DFT results

Calculations on Ga2TeSe (space group No. 156) with HSE06+D3(BJ) yield a computed max. energy gap near EF of 0.957 eV and a computed electronic gap between occupied and empty levels of 0.957 eV. Measurements on GaTe0.5Se0.5 (alloy, monoclinic, C2/m) find a band gap of 1.8 eV (nanostructure, photoluminescence).

With r2SCAN, we obtain for Mg2PdAl (space group P63/mmc) a ΔEf of -0.5 eV atom⁻¹.

With r2SCAN, we obtain for a neutral Ga vacancy (site 3 of 4) in Ga4Al2N5P (space group Cm) (36-atom cell) (remark: doubtful) a total spin magnetic moment of the cell of 1.072 Bohr magnetons.

With PBEsol, we obtain for VWCr2(110) (space group No. 225) (6.2 Å thick layer) a computed band gap Eg of 0.0 eV.

With SevenNet-0 (machine-learned potential), we obtain for In substituting for Ga (site 2 of 5) in Ga5AlAsSb5 (space group P3m1) (1 in 15) a substitutional energy of 0.1 eV.

Calculations on TiRuZn (space group No. 107) with r2SCAN yield a lattice parameter a of 3.178 Å and a c-axis length of 8.523 Å.

Calculations on a (10-11) film of Fe3SnGe (about 8 Å thick (on the ordered crystal's own axes), with Co for the outermost Fe) with PBEsol yield an average nearest-neighbour interatomic distance of 2.446 Å, an out-of-plane distance between the outermost atoms of 7.464 Å and a separation between a replacement atom and the closest atom in the rest of the thin film of 2.346 Å.

With HSE06, we obtain for YNiIn (space group P-62m) (remark: doubtful: it includes the strain energy of another functional's geometry) a ΔEf of -0.6 eV atom⁻¹.

Calculations on MgZnCdS2Se (space group No. 9) with r2SCAN yield a hole effective mass (harmonic mean over directions) of 0.520 m₀, a median energy of optical transitions of 6.532 eV and an E_mix (ref. Mg2CdS2Se and Zn2CdS2Se, both Cmc21) of 3.821 meV per atom.

Calculations on Ba2Sr2Zn (space group Fmmm) with vdW-DF3-opt1 yield a density of electronic states g(E) within roughly 0.4 eV on either side of the Fermi level of 1.215 states/eV per atom.

With PBEsol, we obtain for Y9CuPd23Au3 (space group No. 8) a density of electronic states g(E) within roughly 0.4 eV on either side of the Fermi level of 0.477 states/eV per atom.

Calculations on LiSb3O4Cl2 (space group Amm2) with r2SCAN yield a hole effective mass (harmonic mean over directions) of 0.900 m₀.